Simulation summary

CoPt2Ni2 [Imm2] by PW91 (remark: doubtful: it includes the strain energy of another functional's geometry) -> heat of formation 0.0 eV/atom
Ge$_2$N$_4$O$_2$SiTi [P1], substitutional carbon impurity at the nitrogen site (site 2 of 4), 25% C doping by GGA-PBEsol -> length of lattice vector a 5.288 Å, cell length b 5.535 Å, c-axis length 5.526 Å, average distance from the impurity site to the 3 nearest atoms 1.913 Å, change in cell volume per atom 3.190 %
BeP$_2$Si, (11$\bar{2}$0) surface slab, ≈11-Å-thick layer, indices in the ordered crystal's lattice basis by HSE03 -> theoretical lowest direct bandgap 1.379 eV
CGeSiSn [P3m1] by PBE+D3(BJ) -> D(E) averaged from about 0.4 eV below to about 0.4 eV above E$_F$ 0.091 states/eV per atom
MgSiAs2O8 [Amm2], neutral O vacancy (site 3 of 4), 24-atom cell by r²SCAN -> avg. 1NN radial relaxation around the defect (+ outward, − inward) -0.053 Å, maximum host-atom displacement Δr$_{max}$ 0.582 Å
HfZrNbN3 [C2], Sc substituting for Zr, 1 in 5 by GGA-PBE -> energy of substitution -0.6 eV
W, (001) surface slab, thickness t ≈ 14 Å by GGA-PBEsol -> work function Φ 4.2 eV
Cu2GeSe3 [Cc], (010) surface, 17.9 Å film by DFT-LDA (remark: doubtful: the gap is so narrow that the bands may be crossed or inverted) -> theoretical lowest direct bandgap 0.101 eV [expt.: bulk Cu2GeSe3 (Cc): band gap = 0.81 eV (300 K, optical absorption edge)]
AlN$_3$ScY [Imm2] by mBJ -> theoretical band gap E$_g$ 1.5 eV
HfNbC2 [P4/mmm], neutral Nb vacancy, 32-atom cell by rev-vdW-DF2 -> D(E) averaged from about 0.4 eV below to about 0.4 eV above E$_F$ 0.261 states/eV per atom
Mo$_2$Si$_6$W (0 0 1) [C222], 13.2 Å thick by GGA-PBEsol -> work function Φ 4.3 eV
NiSeTe (11$\bar{2}$0) [P3m1], 7.5 Å thick by r²SCAN -> D(E) averaged from about 0.2 eV below to about 0.2 eV above E$_F$ 0.566 states/eV per atom
ordered LiGa$_{0.5}$Al$_{0.5}$O$_2$ [C2/m], substitutional silicon impurity at the gallium site, on 1 of 4 sublattice sites by GGA-PBE (remark: doubtful: it includes the strain energy of another functional's geometry) -> energy of substitution 0.8 eV
GaSbSe$_2$Te [R3m], free-standing 2D crystal, number of layers: 3 by PBE+D3(BJ) -> energy of cleavage 0.5 J m-2
rhombohedral perovskite AlBiO$_3$ (11$\bar{2}$0), 8.1 Å thick by SevenNet-0 (machine-learned potential) -> surface energy σ 0.9 J m-2
ordered PbSe$_{0.75}$S$_{0.25}$ [Pm$\bar{3}$m] by GGA-PBE -> average volume per atom 29 Å³ per atom
ZrO2 [P42/nmc], (100) surface, 7.2 Å film by GGA-PBEsol -> EA 2.5 eV [expt.: ZrO2 (phase not stated): electron affinity = 2.4 eV]
CHfNNb (1 1 0) [P4/mmm], 9.0 Å thick by GGA-PBE -> average nearest-neighbor distance 2.163 Å, film thickness t from the outermost nuclear positions 6.962 Å, separation of the closest pair of atoms 2.045 Å
cuprite-type Ag$_2$O (1 1 1), 5.4 Å thick by HSE -> ionization energy 6.0 eV
ordered MoS$_{0.75}$Se$_{0.5}$Te$_{0.75}$ [P3m1] by PBE+D3(BJ) (remark: doubtful) -> polycrystalline shear modulus in the Voigt-Reuss-Hill approximation 36.32 GPa, VRH-averaged elastic modulus E 89.88 GPa, c$_{11}$ 160.1 GPa, c$_{12}$ 65.12 GPa, c$_{13}$ 14.05 GPa, c$_{33}$ 70.37 GPa
ordered W$_{0.75}$Mo$_{0.25}$ (0 1 0) [Cmmm], 4.4 Å thick by GGA-PBE -> D(E) averaged from about 0.2 eV below to about 0.2 eV above E$_F$ 0.976 states/eV per atom
C$_3$Ti$_4$ [R$\bar{3}$m], substitutional zinc impurity at the titanium site (site 2 of 2), on 1 of 16 sublattice sites by optB88-vdW (remark: doubtful: it includes the strain energy of another functional's geometry) -> energy of substitution 2.0 eV
ordered Sc$_{0.5}$In$_{0.5}$N (10$\bar{1}$0) [R$\bar{3}$m], 5.6 Å thick by r²SCAN -> work function Φ 4.7 eV
CsSrCl3 [Cmcm], (110) surface, 12.4 Å film by PBE+D3 -> theoretical lowest direct bandgap 4.982 eV